First-principles data

Rh8Sn (I4/mmm), (001) surface, 7.7 Å film by DFT-PBEsol -> calculated band gap 0.00 eV
Ag1 Ca1 S3 Y1 (P2_1/m) by HSEsol -> calculated band gap 1.89 eV
Ir1 Ru5 Ti6 (Immm), (001) surface plane, thickness t = 19.4 Å by DFT-HSE06 -> calculated band gap 0.00 eV
CsZnCdBO3Cl2 (R3) by r²SCANh -> calculated band gap 4.53 eV
Ca3 In2 Mg2, slab model of the (001) surface, ca. 10 Å thick, in the ordered crystal's own setting by HSEsol -> calculated band gap 0.00 eV
Hg3 S4 Zn1, slab model of the (010) surface, film thickness ~8 Å, plane indexed on the ordered lattice, Se replacing the outermost S atoms by HSEsol -> calculated band gap 1.76 eV
RuCuGa2 (P4/mmm), (110) surface, 4.4 Å film by DFT-r2SCAN -> calculated band gap 0.00 eV
A15 Nb3Rh by DFT-PBEsol -> calculated band gap 0.00 eV [experimental value: band gap = 0 eV (a metal, no gap)]
In1 Mg1 Sc2 (Pmmm) by r²SCAN+SOC -> calculated band gap 0.00 eV
Ge4 Mn3 Zr2 (Fmmm) by DFT-r2SCAN -> calculated band gap 0.00 eV
Pt6Ni2Al, (001) film, about 8 Å thick (on the ordered crystal's own axes), with Pd for the outermost Pt by DFT-HSE06 -> calculated band gap 0.00 eV
LiMgCl2Br (P21/m) by DFT-PBEsol -> calculated band gap 4.87 eV
MoPd2 (Immm) by AM05 -> calculated band gap 0.00 eV
Mn1 Ni5 Rh1 Ta1 (Pmmm) by PBEsol+SOC -> calculated band gap 0.00 eV
As1 Rh1 Sr1 (P2_13), (001) surface plane, thickness t = 9.7 Å by DFT-HSE06 -> calculated band gap 0.00 eV
La2AuCu (Pmn21), (110) surface, 7.9 Å film by DFT-PBEsol -> calculated band gap 0.00 eV